Within r2SCAN meta-GGA, Hf3MnPd12 (P4/mmm, #123) (under +3% shear between [001] and [110]) is found to have a density of states within about 0.4 eV of the Fermi level of 0.320 states/eV per atom, a spin polarisation near the Fermi level of 4.70 %, an energy relative to the unstrained cell of 4.595 meV/atom and a shear stress of 3.151 GPa.

Y3Al3Ta2O14 (C2, #5) was studied in MACE-MPA-0 (machine-learned potential), where its shear modulus (Hill average) equals 41.71 GPa, its Young's modulus (Hill average) equals 111.0 GPa, its Poisson's ratio (Hill average) equals 0.331, its longitudinal speed of sound in a polycrystal equals 5.757 km/s, its transverse speed of sound in a polycrystal equals 2.894 km/s and its elastic Debye temperature equals 399.5 K.

K2BaMnV2O8 (P-3m1, #164) (biaxially strained by -1% in the (11-20) plane) was studied in EV93 (remark: doubtful), where its hole mass (harmonic mean over directions) equals 8.990 m_e.

Within DFT-LDA, PuTl3 (Pm-3m) is found to have a density of states within about 0.4 eV of the Fermi level of 1.740 states/eV per atom and a largest spin moment on one atom of 5.266 μB.

Ta2AgO6 (P-1, #2) was studied in DFT (PBEsol), where its refractive index at 193 nm equals 2.008 and its extinction coefficient at 193 nm equals 1.357.

Within HSE06 hybrid DFT, CdSnZnSe3 (P3m1, #156) (remark: doubtful: it includes the strain energy of another functional's geometry) is found to have a formation energy of -0.49 eV per atom.

Within WC, SrH2 (P63/mmc) is found to have a calculated band gap of 1.15 eV.

Within DFT (PBEsol), Ba2SrAlO (P4/mmm, #123) (lattice parameters set to Ba2SrInO values) is found to have a bulk modulus of 35 GPa.

Within TASK, SiTe (Cmc21, #36) (remark: doubtful) is found to have a mean electron effective mass of 0.54 electron masses.

W3VS6Se2 (P3m1, #156) was studied in r2SCAN meta-GGA, where its net magnetic moment equals 0.08 μB per atom.

Within DFT-LDA, RePtS3Se (P3m1, #156) is found to have a density of states within about 0.2 eV of the Fermi level of 0.749 states/eV per atom, a spin polarisation near the Fermi level of 21.79 % and a largest spin moment on one atom of 0.502 μB.

Within HSE06+D3, C6H10Br2N2Pt (P21/c, #14) is found to have a calculated band gap of 3.99 eV.

rhombohedral V2O3 (+2% axial strain in the [11-20] direction) was studied in HSE06 hybrid DFT, where its largest spin moment on one atom equals 1.899 μB. Experimentally, unstrained V2O3 (R-3c) has an ordered moment of 1.2 μB (for V).

D022 VPt3 (I4/mmm) (-3% uniaxial strain along [001]) was studied in MS2, where its net magnetic moment equals 0.26 μB per atom. As measured, unstrained VPt3 (I4/mmm) has a saturation moment per atom of 0.025 μB (4.2 K, high-field magnetization to 150 kOe).

Within HSE12s, Fe7Ni (I4/mmm, #139) is found to have a calculated band gap of 0.00 eV.

Within BEEF-vdW, Nb3Co8Ag (P3m1) (at 12 GPa) is found to have a density of states within about 0.4 eV of the Fermi level of 1.210 states/eV per atom, a spin polarisation near the Fermi level of -8.64 % and a largest spin moment on one atom of 0.638 μB.

Ag2ZnSnS2Te2 (Aem2) was studied in MACE-MPA-0 (machine-learned potential), where its highest zone-centre vibration of the computed cell equals 274.8 cm⁻¹ and its energy relative to the Fmm2 order equals 65.69 meV/atom.

Within PBEsol+DMFT, Ta3VC4 (Pm-3m, #221) (+1.6% axial strain in the [001] direction) is found to have a largest lasting moment of a d shell in the paramagnet of 0.327 μB, a largest instantaneous moment of a d shell of 1.809 μB and a mass enhancement of the quasiparticles of 1.202.

Within r2SCAN meta-GGA, WC-type MoP (biaxially strained by +1% in the (11-20) plane) is found to have a density of states within about 0.2 eV of the Fermi level of 0.378 states/eV per atom, a mean Fermi velocity of 6.312 10⁵ m/s, an energy relative to the unstrained cell of 4.352 meV/atom and a mean in-plane stress, positive in tension of 4.771 GPa.

MoS2 (R-3m, #166) was studied in r2SCAN-L (remark: doubtful: it includes the strain energy of another functional's geometry), where its formation energy equals -0.71 eV per atom. When MoS2 (P63/mmc) is measured, the formation enthalpy is -276 kJ/mol.

Within TASK, Sb2Se2Te (R-3m) (+2% uniaxial strain along [0001]) is found to have a calculated smallest direct gap of 1.105 eV.

Within PET-OMat-S (machine-learned potential), ordered K0.2Na0.8Cl (Immm, #71) is found to have a formation energy of -1.97 eV per atom.

Within DFT (PBEsol), Mo2Si (P-62m, #189) is found to have a volume of 14.4 Å³ per atom.

CuCd2ScTe4 (Aem2, #39) was studied in HSE06 hybrid DFT, where its formation energy equals -0.70 eV per atom.

Na3NbS2Se2 (Cmm2, #35) (lattice parameters set to Ag3NbS2Se2 values) was studied in HSE06 hybrid DFT, where its calculated smallest direct gap equals 3.488 eV.

Y2Pb (P4/nmm) was studied in HSE06 hybrid DFT, where its elastic constant C33 equals 140.1 GPa, its elastic constant C44 equals 36.78 GPa, its Poisson's ratio (Hill average) equals 0.222, its longitudinal speed of sound in a polycrystal equals 3.924 km/s, its transverse speed of sound in a polycrystal equals 2.346 km/s and its elastic Debye temperature equals 249.2 K.

Sr2FeCrSe6 (Fm-3m, #225) was studied in DFT (PBEsol), where its lattice constant a equals 9.709 Å, its density equals 5.493 g/cm³, its mean distance to the nearest neighbour equals 2.620 Å, its shortest distance from Cr to its first shell of neighbours equals 2.442 Å and its longest distance from Cr to its first shell of neighbours equals 2.442 Å.

Within GLLB-SC, Ga2PAs (P-4m2) is found to have a calculated smallest direct gap of 1.875 eV. Measurements on GaP0.5As0.5 (alloy, F-43m) find a smallest direct gap of 2.04 eV (polycrystal, 1e+17 carriers per cm³, 300 K, electroreflectance).

Within DFT (PBEsol), Cr3Fe7Ni2Pd2 (P4mm, #99) (remark: doubtful) is found to have a density of 9.140 g/cm³, a mean distance to the nearest neighbour of 2.478 Å, a lattice constant a of 2.530 Å, a lattice constant c of 24.90 Å and a mean distance from the Cr site to its 12 nearest neighbours of 2.489 Å.

Within MVS, Co6BPb2 (P-62m, #189) is found to have a net magnetic moment of 0.90 μB per atom.

Within DFT (PBEsol), Rb3NaAu2Sb2 (Pm, #6) (lattice parameters set to K3NaAu2Sb2 values) (remark: doubtful) is found to have a hole mass (harmonic mean over directions) of 1.308 m_e.

Within r2SCAN meta-GGA, NbNi3Te4 (P-43m, #215) is found to have a calculated band gap of 0.00 eV.